diindium trisulfide (In$_{2}$S$_{3}$) (space group C2/m, no. 12), +1% isotropic strain within the (001) plane; DFT (PBEsol) (remark: doubtful); average ε$_{∞}$: 8.415; orientationally averaged refractive index in the long-wavelength limit: 2.901 [measured: In2S3 (β, I41/amd): electronic permittivity = 6.5 (300 K, n-type); In2S3 (γ, P-3m1): refractive index = 3.06 (300 K, As-doped)]
Ba$_{3}$P$_{2}$O$_{2}$Se$_{6}$ (space group P-3m1, no. 164), (0001) in-plane biaxial strain of +1.5%, no out-of-plane cell relaxation; DFT (PBEsol) (remark: doubtful); average ε$_{∞}$: 5.350; orientationally averaged refractive index in the long-wavelength limit: 2.313
Zn$_{5}$S$_{4}$Te (space group I-4, no. 82); DFT (r2SCAN); average ε$_{∞}$: 5.980; orientationally averaged refractive index in the long-wavelength limit: 2.445; optical birefringence (extraordinary minus ordinary): -0.006
cubic BaZrO3 (space group Pm-3m), -2% uniaxial strain along [001]; DFT (LDA); average ε$_{∞}$: 4.921; orientationally averaged refractive index in the long-wavelength limit: 2.218; optical birefringence (extraordinary minus ordinary): 0.009 [measured: unstrained BaZrO3 (Pm-3m): electronic permittivity = 4]
GaAl$_{2}$Ag$_{3}$S$_{6}$ (space group P31m, no. 157); DFT (PBEsol); average ε$_{∞}$: 8.920; orientationally averaged refractive index in the long-wavelength limit: 2.987
HfS2 (space group Pbca); DFT (PBEsol) (remark: doubtful); average ε$_{∞}$: 12.24; orientationally averaged refractive index in the long-wavelength limit: 3.499 [measured: HfS2 (P-3m1): electronic permittivity = 6.2 (in the basal plane), refractive index = 2.49]
magnesium selenide (MgSe) (space group Cm, no. 8); DFT (r2SCAN); average ε$_{∞}$: 4.237; orientationally averaged refractive index in the long-wavelength limit: 2.058 [measured: MgSe (phase not stated): refractive index = 2.42 (at 589 nm); MgSe (rock-salt, Fm-3m): electronic permittivity = 5.95]
cubic spinel zinc orthosilicate; r2SCAN+D3(BJ)-ATM; average ε$_{∞}$: 3.645; orientationally averaged refractive index in the long-wavelength limit: 1.909; optical birefringence (extraordinary minus ordinary): 0.000 [measured: Zn2SiO4 (rhombohedral, R-3): size of the birefringence = 0.02; Zn2SiO4 (willemite, R-3): refractive index = 1.691 (at 589 nm)]